When BiMg2TaO6 (R3) is calculated with HSE06, the theoretical smallest direct band-gap energy E_g,dir is 3.84 eV and the bandgap calculated with spin–orbit coupling (SOC) is 3.31 eV.

We ran HSE06 on tetragonal Al2 Mg1 S4 (P4122) and found that its theoretical smallest direct band-gap energy E_g,dir is 3.43 eV. Experimentally, Al2 Mg1 S4 (Pnma) has an optical gap of 4.33 eV (at 13 K, by optical absorption, on a single crystal).

We ran HSE06 on tetragonal Be2 In1 N4 Ta1 (I-42m) and found that its theoretical smallest direct band-gap energy E_g,dir is 4.57 eV and its bandgap calculated with spin–orbit coupling (SOC) is 3.61 eV.

We ran HSE06 on MoSeCl (P-1) and found that its theoretical smallest direct band-gap energy E_g,dir is 1.50 eV and its bandgap calculated with spin–orbit coupling (SOC) is 1.44 eV.

When tetragonal Al1 Ge1 O6 Sb1 (P42nm) is calculated with HSE06, the theoretical smallest direct band-gap energy E_g,dir is 3.99 eV and the bandgap calculated with spin–orbit coupling (SOC) is 3.99 eV.

When rhombohedral As1 Ga1 S1 Si1 (R3m) is calculated with HSE06+D3, the theoretical smallest direct band-gap energy E_g,dir is 2.19 eV, the bandgap calculated with spin–orbit coupling (SOC) is 1.42 eV, the crystallographic density D_x is 3.99 g/cm3 and the energy relative to competing phases is 86 meV/atom.

We ran r²SCAN on cubic Ba1 Ca1 H6 Li1 Rb1 (F-43m) and found that its theoretical smallest direct band-gap energy E_g,dir is 3.30 eV.

We ran HSE06 on cubic Br2 Hg3 Te2 (I213) and found that its theoretical smallest direct band-gap energy E_g,dir is 2.66 eV. In the lab, it shows a band gap of 2.7 eV (cubic).